First-principles data

DFT-r2SCAN run on CaAuAl [Pnma, no. 62] (remark: metallic, and in good metals electrons carry most of the heat) finished: electronic thermal conductivity by Wiedemann Franz at 300 K = 38 W/(m K), bulk over shear modulus = 2.32, longitudinal sound speed = 4.13 km/s, transverse sound speed = 2.16 km/s, mean sound speed = 2.41 km/s, Debye temperature = 259 K, minimum lattice thermal conductivity = 0.61 W/(m K)
DFT-r2SCAN run on TiNbSi2As2 [P4mm] (remark: metallic, and in good metals electrons carry most of the heat) finished: electronic thermal conductivity by Wiedemann Franz at 300 K = 27 W/(m K), bulk over shear modulus = 1.44, longitudinal sound speed = 6.87 km/s, transverse sound speed = 4.12 km/s, mean sound speed = 4.56 km/s, Debye temperature = 540 K, minimum lattice thermal conductivity = 1.3 W/(m K)
DFT-r2SCAN run on BaRu4P12 [Im-3] (remark: metallic, and in good metals electrons carry most of the heat) finished: electronic thermal conductivity by Wiedemann Franz at 300 K = 8.4 W/(m K), bulk over shear modulus = 1.57, longitudinal sound speed = 7.32 km/s, transverse sound speed = 4.30 km/s, mean sound speed = 4.76 km/s, Debye temperature = 565 K, minimum lattice thermal conductivity = 1.4 W/(m K)
DFT-r2SCAN run on PdZnIn4 [P4/mmm, no. 123] (remark: metallic, and in good metals electrons carry most of the heat) finished: electronic thermal conductivity by Wiedemann Franz at 300 K = 88 W/(m K), bulk over shear modulus = 2.45, longitudinal sound speed = 3.61 km/s, transverse sound speed = 1.86 km/s, mean sound speed = 2.08 km/s, Debye temperature = 220 K, minimum lattice thermal conductivity = 0.51 W/(m K)
DFT-r2SCAN run on TiMo4 [R-3m, no. 166] (remark: metallic, and in good metals electrons carry most of the heat) finished: electronic thermal conductivity by Wiedemann Franz at 300 K = 97 W/(m K), bulk over shear modulus = 2.40, longitudinal sound speed = 6.35 km/s, transverse sound speed = 3.28 km/s, mean sound speed = 3.68 km/s, Debye temperature = 438 K, minimum lattice thermal conductivity = 1.2 W/(m K)
DFT-r2SCAN run on Ti3MoC3 [Cmcm, no. 63] (remark: metallic, and in good metals electrons carry most of the heat) finished: electronic thermal conductivity by Wiedemann Franz at 300 K = 18 W/(m K), bulk over shear modulus = 1.55, longitudinal sound speed = 8.87 km/s, transverse sound speed = 5.22 km/s, mean sound speed = 5.79 km/s, Debye temperature = 769 K, minimum lattice thermal conductivity = 2.1 W/(m K)
DFT-r2SCAN run on TiMo2AlC2 [P63/mmc, no. 194] (remark: metallic, and in good metals electrons carry most of the heat) finished: electronic thermal conductivity by Wiedemann Franz at 300 K = 14 W/(m K), bulk over shear modulus = 1.67, longitudinal sound speed = 7.93 km/s, transverse sound speed = 4.57 km/s, mean sound speed = 5.08 km/s, Debye temperature = 659 K, minimum lattice thermal conductivity = 1.8 W/(m K)
DFT-r2SCAN run on ZrRuRhZn [Pmmm, no. 47] (remark: metallic, and in good metals electrons carry most of the heat) finished: electronic thermal conductivity by Wiedemann Franz at 300 K = 41 W/(m K), bulk over shear modulus = 2.48, longitudinal sound speed = 5.47 km/s, transverse sound speed = 2.80 km/s, mean sound speed = 3.14 km/s, Debye temperature = 378 K, minimum lattice thermal conductivity = 1.0 W/(m K)
DFT-r2SCAN run on Sc8InS4 [I4/m, no. 87] (remark: metallic, and in good metals electrons carry most of the heat) finished: electronic thermal conductivity by Wiedemann Franz at 300 K = 14 W/(m K), bulk over shear modulus = 1.90, longitudinal sound speed = 6.08 km/s, transverse sound speed = 3.38 km/s, mean sound speed = 3.77 km/s, Debye temperature = 408 K, minimum lattice thermal conductivity = 0.95 W/(m K)
r²SCAN+rVV10 run on TiTe2 [R-3m, no. 166] (remark: metallic, and in good metals electrons carry most of the heat) finished: electronic thermal conductivity by Wiedemann Franz at 300 K (r2SCAN) = 8.1 W/(m K), bulk over shear modulus = 1.91, longitudinal sound speed = 2.83 km/s, transverse sound speed = 1.57 km/s, mean sound speed = 1.75 km/s, Debye temperature = 171 K, minimum lattice thermal conductivity = 0.36 W/(m K)
DFT-r2SCAN run on Y2Sc2Sn2N [I4/mmm, no. 139] (remark: metallic, and in good metals electrons carry most of the heat) finished: electronic thermal conductivity by Wiedemann Franz at 300 K = 7.6 W/(m K), bulk over shear modulus = 1.59, longitudinal sound speed = 5.36 km/s, transverse sound speed = 3.13 km/s, mean sound speed = 3.47 km/s, Debye temperature = 367 K, minimum lattice thermal conductivity = 0.82 W/(m K)
DFT-r2SCAN run on Ca2Ni2Rh3B4 [Fmmm, no. 69] (remark: metallic, and in good metals electrons carry most of the heat) finished: electronic thermal conductivity by Wiedemann Franz at 300 K = 33 W/(m K), bulk over shear modulus = 2.74, longitudinal sound speed = 6.28 km/s, transverse sound speed = 3.11 km/s, mean sound speed = 3.49 km/s, Debye temperature = 442 K, minimum lattice thermal conductivity = 1.3 W/(m K)
DFT-r2SCAN run on TiPdCuIn [F-43m, no. 216] (remark: metallic, and in good metals electrons carry most of the heat) finished: electronic thermal conductivity by Wiedemann Franz at 300 K (PBEsol) = 13 W/(m K), bulk over shear modulus = 4.01, longitudinal sound speed = 4.72 km/s, transverse sound speed = 2.04 km/s, mean sound speed = 2.31 km/s, Debye temperature = 274 K, minimum lattice thermal conductivity = 0.78 W/(m K)
DFT-r2SCAN run on ordered Ta1.5Nb0.5Mo [P4/mmm, no. 123] (remark: metallic, and in good metals electrons carry most of the heat) finished: electronic thermal conductivity by Wiedemann Franz at 300 K = 53 W/(m K), bulk over shear modulus = 3.81, longitudinal sound speed = 4.68 km/s, transverse sound speed = 2.06 km/s, mean sound speed = 2.33 km/s, Debye temperature = 269 K, minimum lattice thermal conductivity = 0.74 W/(m K)
r²SCAN+rVV10 run on CaBi2 [I41/amd, no. 141] (remark: metallic, and in good metals electrons carry most of the heat) finished: electronic thermal conductivity by Wiedemann Franz at 300 K (r2SCAN) = 18 W/(m K), bulk over shear modulus = 2.23, longitudinal sound speed = 2.89 km/s, transverse sound speed = 1.53 km/s, mean sound speed = 1.71 km/s, Debye temperature = 163 K, minimum lattice thermal conductivity = 0.34 W/(m K) [expt.: CaBi2 (orthorhombic ZrSi2 type, Cmcm): Debye temperature = 157 K (single crystal, calorimetric, low-temperature specific heat in 500 Oe)]
DFT-r2SCAN run on LaMgAg [P-62m, no. 189] (remark: metallic, and in good metals electrons carry most of the heat) finished: electronic thermal conductivity by Wiedemann Franz at 300 K = 8.8 W/(m K), bulk over shear modulus = 3.73, longitudinal sound speed = 3.45 km/s, transverse sound speed = 1.53 km/s, mean sound speed = 1.73 km/s, Debye temperature = 173 K, minimum lattice thermal conductivity = 0.41 W/(m K)
DFT-r2SCAN run on Mg4RhIrGe2 [P-6m2, no. 187] (remark: metallic, and in good metals electrons carry most of the heat) finished: electronic thermal conductivity by Wiedemann Franz at 300 K = 61 W/(m K), bulk over shear modulus = 1.71, longitudinal sound speed = 5.35 km/s, transverse sound speed = 3.07 km/s, mean sound speed = 3.41 km/s, Debye temperature = 392 K, minimum lattice thermal conductivity = 0.96 W/(m K)
DFT-r2SCAN run on Sc3NiPd2 [P4/mmm] (remark: metallic, and in good metals electrons carry most of the heat) finished: electronic thermal conductivity by Wiedemann Franz at 300 K = 63 W/(m K), bulk over shear modulus = 2.75, longitudinal sound speed = 5.19 km/s, transverse sound speed = 2.57 km/s, mean sound speed = 2.88 km/s, Debye temperature = 333 K, minimum lattice thermal conductivity = 0.86 W/(m K)
DFT-r2SCAN run on KSn2 [P63/mmc, no. 194] (remark: metallic, and in good metals electrons carry most of the heat) finished: electronic thermal conductivity by Wiedemann Franz at 300 K = 18 W/(m K), bulk over shear modulus = 1.84, longitudinal sound speed = 3.25 km/s, transverse sound speed = 1.82 km/s, mean sound speed = 2.03 km/s, Debye temperature = 192 K, minimum lattice thermal conductivity = 0.39 W/(m K)
DFT-r2SCAN run on BaPt2Cu3 [P6/mmm] (remark: metallic, and in good metals electrons carry most of the heat) finished: electronic thermal conductivity by Wiedemann Franz at 300 K = 48 W/(m K), bulk over shear modulus = 2.63, longitudinal sound speed = 3.88 km/s, transverse sound speed = 1.95 km/s, mean sound speed = 2.19 km/s, Debye temperature = 249 K, minimum lattice thermal conductivity = 0.63 W/(m K)
DFT-r2SCAN run on PrCoGe3 [I4mm, no. 107] (remark: metallic, and in good metals electrons carry most of the heat) finished: electronic thermal conductivity by Wiedemann Franz at 300 K = 26 W/(m K), bulk over shear modulus = 1.82, longitudinal sound speed = 4.90 km/s, transverse sound speed = 2.76 km/s, mean sound speed = 3.07 km/s, Debye temperature = 346 K, minimum lattice thermal conductivity = 0.83 W/(m K)
DFT-r2SCAN run on La2Ru2Ga2C [C2/m, no. 12] (remark: metallic, and in good metals electrons carry most of the heat) finished: electronic thermal conductivity by Wiedemann Franz at 300 K = 13 W/(m K), bulk over shear modulus = 2.02, longitudinal sound speed = 4.18 km/s, transverse sound speed = 2.28 km/s, mean sound speed = 2.55 km/s, Debye temperature = 279 K, minimum lattice thermal conductivity = 0.66 W/(m K)
DFT-r2SCAN run on ScSn [Cmcm, no. 63] (remark: metallic, and in good metals electrons carry most of the heat) finished: electronic thermal conductivity by Wiedemann Franz at 300 K = 28 W/(m K), bulk over shear modulus = 2.30, longitudinal sound speed = 4.57 km/s, transverse sound speed = 2.40 km/s, mean sound speed = 2.68 km/s, Debye temperature = 278 K, minimum lattice thermal conductivity = 0.63 W/(m K)
DFT-r2SCAN run on Ni5InP [P4/mmm, no. 123] (remark: metallic, and in good metals electrons carry most of the heat) finished: electronic thermal conductivity by Wiedemann Franz at 300 K = 64 W/(m K), bulk over shear modulus = 2.32, longitudinal sound speed = 5.88 km/s, transverse sound speed = 3.08 km/s, mean sound speed = 3.44 km/s, Debye temperature = 446 K, minimum lattice thermal conductivity = 1.3 W/(m K)